vdW-DF3-opt1 gives Co3RhSi8 [P422] a V/N of 12.6 A^3/atom.
DFT-PBEsol predicts that MgGa2 [R-3m] has a V/N of 20.9 A^3/atom. Experimentally, MgGa2 (P63/mmc) has a volume of 19.01 Å³/atom (diffraction).
rigid-ion Morse (force field) predicts that Ca3Ti2O7 [I4/mmm] has a V/N of 12.0 A^3/atom.
DFT (r2SCAN) predicts that BaZnSn [P63/mmc] has a V/N of 31.7 A^3/atom. Measurements on BaZnSn (P63/mmc) find a volume of 31.37 Å³/atom (diffraction).
SG4 gives tetragonal SiS2 (-0.8% biaxial strain in the (100) plane) a V/N of 21.3 A^3/atom. Experiment gives unstrained SiS2 (I-42d) a volume of 21.34 Å³/atom (diffraction).
MACE-MPA-0 (machine-learned potential) gives ZrRuN [P4/nmm] a V/N of 13.1 A^3/atom.
SOGGA predicts that SrCaGe2 [Amm2] has a V/N of 25.9 A^3/atom.
GFN1-xTB (tight binding) gives B4N2PAs [P3m1] (at 3 GPa) a V/N of 9.2 A^3/atom.
MACE-MPA-0 (machine-learned potential) gives BeZnPb2As4 [I-4] a V/N of 25.3 A^3/atom.
MS2 gives AlYZn4 [P6/mmm] a V/N of 17.0 A^3/atom.
r²SCAN+rVV10 predicts that B2 FeAl has a V/N of 11.5 A^3/atom. In experiments on FeAl (Pm-3m), the volume is 12.32 Å³/atom (diffraction).
DFT (r2SCAN) gives Ag2TlBiCl6 [R3] (+2% biaxial strain in the (0001) plane) a V/N of 28.6 A^3/atom.
DFT-PBEsol predicts that ordered Zr0.25Ti0.75Si [Cm] (-1% uniaxial strain along [100]) has a V/N of 15.2 A^3/atom.
DFT (LDA) predicts that ordered In0.5Al0.5P [R3m] (+2% biaxial strain in the (11-20) plane) has a V/N of 23.0 A^3/atom.
PET-OMAD-S (machine-learned potential) gives CsInS2 [I4/mcm] a V/N of 29.2 A^3/atom.
hybrid DFT (HSE06) predicts that Cd2SnSiAs4 [I-42m] (+3.6% uniaxial strain along [100]) has a V/N of 26.4 A^3/atom.
DFT-PBEsol gives In5GaNP4As [R3] a V/N of 22.9 A^3/atom.
DFT (r2SCAN) gives ordered PbS0.75Te0.25 [Cmmm] a V/N of 28.7 A^3/atom.
DFT (LDA) gives Sc2MgSe4 [R3m] a V/N of 25.0 A^3/atom.
r²SCAN+SOC gives LaPdZn2Si [I4mm] a V/N of 19.0 A^3/atom.
AM05 predicts that ordered Mg0.25Zn0.75O [P-43m] (at 6 GPa) has a V/N of 11.4 A^3/atom.
r²SCAN+rVV10 predicts that VPd2Al [Fm-3m] (remark: not the ground state) has a V/N of 14.5 A^3/atom.
PET-MAD-S 1.6 (machine-learned potential) gives ZrPt5Sb [P4/mmm] a V/N of 17.8 A^3/atom.
HISS gives LaCu2GeSi [I4mm] a V/N of 17.6 A^3/atom.